Computed values

compound	space group	system	functional	remark	result	experiment
ZnBeO₂	P3m1	-	DFT-LDA	-	formation energy -2.28 eV per atom	-
Ag2LiCl2Br	P3m1	(11-20) surface, 5.8 Å film	PET-OMat-S (machine-learned potential)	-	surface energy 0.02 J/m²	-
AgCuNiSn	F-43m	(110) surface, 4.4 Å film	DFT-LDA	-	density of states within about 0.2 eV of the Fermi level 0.632 states/eV per atom	-
NbTaN₂	Pmm2	-	DFT (PBEsol)	-	lattice constant a 2.930 Å; lattice constant b 8.596 Å; lattice constant c 5.074 Å	-
PtPd2NiGe4	Pm	As substituting for Ge (next to 2 Ni, 3 Pd and 1 Pt), 6.25% As	DFT (PBE)	-	density of states within about 0.4 eV of the Fermi level 0.344 states/eV per atom	-
WAsBr	-	two-dimensional structure, with +2% equibiaxial strain applied in the sheet plane	DFT (PBEsol)	-	lattice constant a 3.305 Å; height between the outermost atoms 3.484 Å	-
rock-salt PbSe	Fm-3m	(001) surface, 12.2 Å film	DFT-LDA	-	electron affinity 3.88 eV	PbSe (Fm-3m): electron affinity = 4.2 eV
Al₂PBr	-	two-dimensional structure	r2SCAN meta-GGA	-	computed band gap 0.77 eV	-
GaAlO₃	R3̄	(0001) slab, 13.3 Å thick layer	DFT (PBEsol)	-	ionization potential 6.65 eV	-
BiInPCl	R3m	two-dimensional structure, 1 monolayer	SevenNet-l3i5+D3(BJ) (machine-learned potential)	-	cleavage energy 0.58 J/m²	-
bcc Fe	Im-3m	(001) surface, 9.9 Å film	DFT (PBE)	-	net magnetic moment 2.54 μB per atom	-
MgO₂	R3̄m	(112̄0) slab, 4.8 Å thick layer	DFT (PBE)	-	computed smallest direct gap 2.063 eV	MgO2 (Pa-3): optical gap = 4.41 eV (nanostructure, UV-Vis absorption)
V₂NbHfO₈	Pmmm	-	PBE+U	doubtful: it includes the strain energy of another functional's geometry	energy of mixing from HfV3O8 and HfNb3O8 in the Pmmm structure -99.97 meV/atom	-
GeSb	Fm3̄m	(001) slab, 14.3 Å thick layer	MS2	-	work function 4.35 eV	-
AlBP₂	-	zinc replacing aluminum (ZnAl) in a sheet, on 1 of 8 sublattice sites	DFT (PBE)	-	work function 5.08 eV	-
TiSe2	-	sheet	LDA+SOC	-	density of states within about 0.4 eV of the Fermi level 0.389 states/eV per atom	-